DFT results

Ga$_6$As$_5$Sb (space group R3, rhombohedral) / HSE06@PBE / calculated width of the largest electronic gap close to E$_F$: 0.843 eV / calculated energy separation between the highest filled and lowest empty states: 0.843 eV
La2Ti2O7 (space group Cmc21), Y substituting for La (7-fold site), 1 in 8 / PBE / calculated width of the largest electronic gap close to E$_F$: 2.971 eV / calculated energy separation between the highest filled and lowest empty states: 2.971 eV [experimental value: undoped La2Ti2O7 (monoclinic perovskite, P21): band gap 3.8 eV]
Ga3AlO6 (space group Cm), neutral O vacancy (site 4 of 6), 30-atom cell / HSE06@PBE / calculated width of the largest electronic gap close to E$_F$: 3.349 eV / calculated energy separation between the highest filled and lowest empty states: 3.349 eV [experimental value: Al0.5Ga1.5O3 (alloy, monoclinic beta, C2/m): band gap 5.15 eV (film, XPS energy loss onset)]
ZnAl2Se4 (space group I-4) / LDA / calculated width of the largest electronic gap close to E$_F$: 1.946 eV / calculated energy separation between the highest filled and lowest empty states: 1.946 eV [experimental value: band gap 3.52 eV (13 K, optical energy gap)]